Crystal & Symmetry & Method & Result & experimental value \\
\hline
hexagonal palladium gold oxide PdAuO$_2$ & #194 & TM & density of states within about 0.4 eV of the Fermi energy 0.576 states/eV per atom & - \\
tetragonal Pt$_5$Ag intermetallic & #123 & HISS & density of states within about 0.4 eV of the Fermi energy 0.806 states/eV per atom & - \\
orthorhombic Mn$_2$Al$_5$Ga intermetallic & #65 & HISS & density of states within about 0.4 eV of the Fermi energy 0.336 states/eV per atom; spin polarization P close to the Fermi level -10.66 %; highest spin moment of any atom 4.220 μ_B & - \\
MnCu2Al Heusler alloy & Fm-3m & r²SCAN & density of states within about 0.4 eV of the Fermi energy 0.320 states/eV per atom; spin polarization P close to the Fermi level -12.74 %; highest spin moment of any atom 3.830 μ_B & ordered moment = 3.7 μB (for Mn, 77 K, neutron diffraction) \\